First-principles data

TiPdAl [P6₃/mmc] / r2SCAN+rVV10 / theoretical energy gap 0.00 eV
2H-WTe2 [P63/mmc] / evGW@r2SCAN / theoretical energy gap 1.18 eV [experiment: WTe2 (Pmn21): band gap = 0.07 eV (nanostructure, 1 layer, micro-focus laser ARPES at 30-40 K)]
KBiS2 [R3m] / DD-RSH-CAM / theoretical energy gap 2.19 eV [experiment: KBiS2 (R-3m): band gap = 1.55 eV (powder, diffuse reflectance)]
TaWMo₂As₄ [Pmm2] / vdW-DF-cx / theoretical energy gap 0.00 eV
Sn₂PbZnSeTe₃ [Amm2] / HSE06 / theoretical energy gap 0.22 eV
SiC [Pmm2] / evGW0@PBEsol / theoretical energy gap 1.27 eV [experiment: SiC (4H, P63mc): band gap = 3.26 eV (below 5 K)]
rhombohedral perovskite LaCrO₃ / HSE06 (remark: not the ground state) / theoretical energy gap 3.63 eV [experiment: LaCrO3 (Pnma): band gap = 3.21 eV (powder)]
InGaAl₂N₄ [Cm] / HSE06 / theoretical energy gap 2.97 eV
B4PAs2Sb [R3m] / LDA / theoretical energy gap 0.46 eV
BaCu2Sn [R-3m] / r2SCAN+SOC / theoretical energy gap 0.00 eV
InGa₃PAs₃ [Pmm2] / HISS / theoretical energy gap 1.80 eV
Ta₂Nb₂CN [P3m1], under biaxial strain of +1% in the (0001) plane / PBEsol / theoretical energy gap 0.00 eV